Task: estimate the HISS result for GeO2 (space group Pna2_1, #33).
Answer: V/N 16.2 Å³/atom
In the lab, GeO2 (P42/mnm) shows a volume of 9.26 Å³/atom (diffraction).

Task: estimate the r2SCAN+D3(BJ) result for La2GaSi2 (lanthanum gallium silicide) (space group Immm, #71).
Answer: V/N 23.2 Å³/atom

Task: estimate the r²SCAN result for InGaAl3P5 (indium gallium aluminum phosphide) (space group Imm2, #44) (+1% biaxial strain parallel to (001)).
Answer: V/N 21.7 Å³/atom

Q: What does mBEEF give for LiSnGaF6 (lithium tin gallium fluoride) (space group P312, #149)?
A: The V/N is 13.3 Å³/atom.

Q: What does rigid-ion Morse (force field) give for BaSrZr2O6 (barium strontium zirconium oxide) (space group P-6m2, #187)?
A: The V/N is 15.4 Å³/atom.

Task: estimate the TM result for CdBe3S3Se (space group Pmm2, #25) (under uniaxial strain of +3% in the [100] direction).
Answer: V/N 17.5 Å³/atom

Task: estimate the BLYP result for Au5Tl (space group Cmmm).
Answer: V/N 20.5 Å³/atom

Task: estimate the HSE result for MgHg2ZnSe4 (magnesium mercury zinc selenide) (space group P-42m, #111).
Answer: V/N 27.0 Å³/atom

Q: What does MS2 give for the Mn-Nb compound MnNb (space group Pm-3m, #221)?
A: The V/N is 14.2 Å³/atom.

Q: What does GGA-PBEsol give for the Hf-Nb-W-Al compound Hf4NbWAl6 (space group C2/m, #12)?
A: The V/N is 17.4 Å³/atom.

Q: What does DFT-LDA give for L21 NbRu2Al (under uniaxial strain of -0.8% in the [001] direction)?
A: The V/N is 14.1 Å³/atom.
In the lab, unstrained NbRu2Al (Fm-3m) shows a volume of 14.43 Å³/atom (diffraction).

Task: estimate the r²SCAN result for the Mn-Ag-Zn-In compound MnAgZnIn (space group P4mm, #99).
Answer: V/N 16.9 Å³/atom

Task: estimate the GGA-PBEsol result for CdZn3O4 (cadmium zinc oxide) (space group R-3m, #166).
Answer: V/N 10.5 Å³/atom

Task: estimate the DFT-LDA result for Li2AgBiBr6 (lithium silver bismuth bromide) (space group R3, #146) (+1% biaxial strain parallel to (0001)).
Answer: V/N 25.4 Å³/atom

Q: What does GGA-PBEsol give for CGe2Pb5 (space group I-42m)?
A: The V/N is 29.7 Å³/atom.

Q: What does r²SCAN give for NiZnGe (nickel zinc germanide) (space group Imma, #74)?
A: The V/N is 14.8 Å³/atom.

Task: estimate the r²SCAN result for SiGe2 (space group Cm).
Answer: V/N 21.8 Å³/atom

Q: What does DFT-LDA give for the Nb-Cu-Al compound NbCu2Al (space group P4mm, #99)?
A: The V/N is 13.3 Å³/atom.

Q: What does optB88-vdW give for LiAgAsCl6 (space group C2)?
A: The V/N is 24.5 Å³/atom.

Task: estimate the DFT-LDA result for Mg2Zn2SeS3 (space group C2, #5).
Answer: V/N 21.3 Å³/atom

Q: What does PET-MAD-S 1.6 (machine-learned potential) give for cubic SrWO3?
A: The V/N is 12.7 Å³/atom.

Task: estimate the HSE result for the Ta-Rh compound TaRh2 (space group Cmmm, #65) (+1.6% biaxial strain parallel to (001)).
Answer: V/N 15.0 Å³/atom

Q: What does HSE06+D3 give for ε-InSe (under uniaxial strain of +1.5% in the [11-20] direction)?
A: The V/N is 30.3 Å³/atom.

Q: What does HSE give for VPdGa (space group P-62m)?
A: The V/N is 15.2 Å³/atom.

Task: estimate the HSE result for Ag2In2Se3S (space group Pm, #6) (under uniaxial strain of +1% in the [010] direction).
Answer: V/N 27.9 Å³/atom

Q: What does GGA-PBEsol give for In2Al2N3As (space group Cmm2, #35) (at 4.5 GPa)?
A: The V/N is 14.8 Å³/atom.

Task: estimate the PET-OMat-S (machine-learned potential) result for the Pd-Au compound PdAu3 (space group I4/mmm, #139).
Answer: V/N 17.2 Å³/atom

Q: What does WC give for CsRbAu2Cl2F4 (space group Cm, #8)?
A: The V/N is 23.2 Å³/atom.

Q: What does GGA-PBEsol give for Rb5HBr3F (space group Cm)?
A: The V/N is 33.8 Å³/atom.

Task: estimate the vdW-DF2 result for the Hf-Zr-Cu compound HfZrCu (space group P4/nmm, #129).
Answer: V/N 20.3 Å³/atom

Q: What does DFT-LDA give for NaZnCl3 (sodium zinc chloride) (space group R-3, #148)?
A: The V/N is 20.7 Å³/atom.

Task: estimate the GGA-PBEsol result for the Hf-Rh-Ni-Cu compound HfRhNiCu (space group Pmmm, #47).
Answer: V/N 13.6 Å³/atom